- Ba4 I1 Sb1 Te2 [I4/mmm]: PBEsol enthalpy of formation -1.6 eV atom⁻¹
- Co1 Cu3 Ni4 [Cmmm]: PET-OMat-S (machine-learned potential) (remark: without LO-TO splitting) highest-frequency Γ mode without LO–TO splitting 278 cm⁻¹
- F2 Hg1 Mn1 [C2/m], (001) biaxial strain, ε = +2%: HSE06 net magnetic moment μ 0.0 μ_B/atom
- D019 Ti3Sn, (0001) biaxial strain, ε = +1%: r2SCAN atomic volume 18 Å³/atom
- Ba2SrWO6 [C2/m], +2.25% biaxial strain in the (010) plane: HSE06 calculated direct band gap 4.398 eV, energy relative to the unstrained structure 8.646 meV per atom, ⟨σ_∥⟩ (tension positive) 3.913 GPa
- A15 V3Ge [Pm-3n]: PBEsol (remark: without LO-TO splitting) highest-frequency Γ mode without LO–TO splitting 279 cm⁻¹
- Al1 Mn1 Mo2 [F-43m]: PBEsol (remark: not the ground state) net magnetic moment μ 0.5 μ_B/atom
- CdZn4S3Se2 [I-4m2]: PBEsol conduction-band effective mass 0.12 m_e
- Hg1 Mg2 S1 Se2 [Cmc21], keeping the Cd2HgSSe2 lattice: HSE06 conduction-band effective mass 0.20 m_e
- Ge4 Se3 Te1 [R3m]: r2SCAN crystallographic density D_x 4.936 g cm⁻³, mean nearest-neighbor separation 2.569 Å, length of lattice vector a 4.888 Å, cell length c 31.94 Å, ⟨d⟩ from the Ge site to its 4 NNs 2.760 Å
- cubic perovskite strontium tin oxide, (111) biaxial strain, ε = +3%: CHGNet 0.3.0 (machine-learned potential) atomic volume 14 Å³/atom [lab value: unstrained SrSnO3 (Pnma): volume = 13.07 Å³/atom (diffraction)]
- Ag2 Au1 Ba3 Mg6 Pt3 [Fmm2]: PBEsol (remark: doubtful: the average over energy may be far from the value at the Fermi level itself, and can even change the other way) density of states N(E) averaged over approximately E_F ± 0.4 eV 0.434 states/eV per atom
- zinc telluride [R3m]: PBEsol calculated direct band gap 1.258 eV [lab value: ZnTe (F-43m): band gap = 2.2 eV (approximate)]
- Ca1 Cu1 O2 [Cmmm], [001] axis strained by +1.5%, remaining dimensions unchanged: SevenNet-l3i5 (machine-learned potential) energy relative to the unstrained structure 1.454 meV per atom, σ_uniaxial (tensile > 0) 2.537 GPa
- Cu2 Se3 Si1 [Cmc21]: SCAN (remark: doubtful: it includes the strain energy of another functional's geometry) enthalpy of formation -0.3 eV atom⁻¹
- D019 Fe3Sn [P63/mmc]: MS-PBEl density of states N(E) averaged over approximately E_F ± 0.2 eV 0.626 states/eV per atom, DOS spin polarization near E_F -25.52 %, maximum local spin moment 2.568 μ_B [lab value: ordered moment = 2.2 μB (for Fe, saturation magnetisation)]